DFT results

Tb2PtAl4Si2 [I4/mmm] / r2SCAN / ρ_calc: 6.62 g/cm3 / decomposition energy (negative if stable): 13 meV per atom / total density of states (TDOS) at E_F: 0.31 per eV per atom
BaAu2Bi2 [P21/m] / r2SCAN+rVV10 / formation enthalpy: -0.57 eV/atom
AlB2-type ytterbium diboride / r2SCAN / V/N: 11.6 Å³ per atom; vs experiment: volume = 11.38 Å³/atom (diffraction)
Zr2CuSi2 [C2/m] / r2SCAN / V/N: 16.3 Å³ per atom
CuZn3InS5 [P1] / the study of doping limits (r2SCAN, against HSE06's band edges) / n-type doping limit below the conduction band minimum: 0.64 eV / VBM-referenced Fermi energy at the hole-doping limit: 0.52 eV
Sr2ZnAl3 [Cm] / r2SCAN / mean formation energy of a set of vacancies: 1.37 eV
Al2GeSe [I-42d] / HSE06 / theoretical minimum direct band gap: 1.99 eV
SrRu3O9 [P21/m] / r2SCAN / net magnetization: 0.00 μB per atom
Zn2AlO2N [Cmc21] / TASK / theoretical TASK band gap indirectness (E_dir − E_g): 0.00 eV
Ho2Mn2Co15 [R-3m] / r2SCAN / shear elastic modulus: 65 GPa / Young's modulus (Y): 171 GPa
Mn3Ni [P63/mmc] / r2SCAN / mean formation energy of a set of vacancies: 1.64 eV
Y3Si6N11 [P4bm], interstitial Pd / the study of a defect (r2SCAN, against HSE06's band edges) / formation energy of the defect with the Fermi level at mid-gap, under growth conditions that favour it: 2.07 eV / interstitial formation energy at mid-gap (elemental reference): 1.82 eV